Computed values

Crystal; Space group; Case; measured; Theory; Remark; Result
Y2Ga2AlInN6; P1, triclinic; under uniaxial strain of -1.5% in the [001] direction; -; LDA; -; "cell parameter a 5.263 Å; b lattice parameter 5.920 Å; c lattice constant 5.845 Å; density 5.670 g/cm3; average nearest-neighbour interatomic distance 1.972 Å; shortest Y–neighbor distance in the first coordination shell 2.206 Å"
Ti7V; P-6m2, hexagonal; -; -; PBEsol; -; "cell parameter a 2.872 Å; c lattice constant 18.19 Å; density 4.933 g/cm3; average nearest-neighbour interatomic distance 2.793 Å"
SnGeSeTe; Pm, monoclinic; +5.4% shear, axes [100] and [010]; -; rev-vdW-DF2; doubtful; average electron effective mass 0.17 m_0
alpha-cristobalite silica; P41212, tetragonal; -; shear modulus 39.1 GPa (single crystal, Brillouin scattering), Young's modulus 65.2 GPa (low cristobalite), C11 59.4 GPa (single crystal, Brillouin scattering), C12 3.8 GPa (Brillouin scattering), C13 -4.4 GPa (Brillouin scattering), C33 42.4 GPa (single crystal, Brillouin scattering); PET-OMat-S+D3(BJ) (machine-learned potential); -; "Voigt–Reuss–Hill shear modulus 31.47 GPa; polycrystalline Young's modulus (Hill) 57.99 GPa; C11 42.03 GPa; C12 22.16 GPa; C13 -4.43 GPa; C33 43.39 GPa"
hcp nickel; -; under uniaxial strain of -0.8% in the [1-100] direction; unstrained Ni (Fm-3m): volume 10.94 Å³/atom (293 K, diffraction); LDA; -; atomic volume 10.1 Å3/atom
MgZnF4; Cmmm; -; -; PBE; -; "Voigt–Reuss–Hill shear modulus 41.06 GPa; polycrystalline Young's modulus (Hill) 107.8 GPa"
NaLaFeTaO6; F-43m, cubic; at a pressure of 6 GPa; -; PBE; -; "DOS within ~0.2 eV of EF 0.365 states/eV per atom; spin polarisation near the Fermi level -100 %; maximum atom-resolved spin moment 0.917 Bohr magnetons"
InAlP2; P3m1, trigonal; with the lattice vectors of InAlAs2; Al0.5In0.5P (alloy, F-43m): smallest direct gap 2.61 eV (film, 6e+17 carriers per cm³, p-type cladding layer in laser structure, photoreflectance); PBEsol; -; calculated direct gap Eg,dir 0.925 eV
Co3NiSi8; Cmmm; -; -; LAK; -; DOS within ~0.4 eV of EF 0.248 states/eV per atom
Mo4S3Se2Te3; Pm; +3% biaxial strain in the (001) plane; -; PET-OMAD-S+D3(BJ) (machine-learned potential); -; "E_strained − E_unstrained 20.67 meV/atom; ⟨σ∥⟩ (tension positive) 5.464 GPa"
Pb3Zr2TiO9; Pm, monoclinic; (001) in-plane biaxial strain of -1%; -; optB86b-vdW; -; calculated direct gap Eg,dir 2.819 eV
Ga4Al3As7; R3m; R3m order with 43% unlike pairs; -; PBEsol; -; energy relative to the R3m ordering with 14% unlike pairs 1.766 meV/atom
LiAgCSe3; Cc, monoclinic; at a pressure of 3 GPa; -; BLYP+D3; -; calculated direct gap Eg,dir 1.314 eV
SrCoSi2O6; C2/c, monoclinic; -; -; PBE+U; -; enthalpy of formation -2.93 eV atom⁻¹
Na4Ag4SeSTe2; I4mm; +3.6% biaxial strain in the (001) plane, other dimensions held; -; PET-OMat-S+D3(BJ) (machine-learned potential); -; "E_strained − E_unstrained 14.20 meV/atom; ⟨σ∥⟩ (tension positive) 2.544 GPa"
inverse spinel copper cobaltite; Imma, orthorhombic; -; -; PBE+U; -; atomic volume 10.0 Å3/atom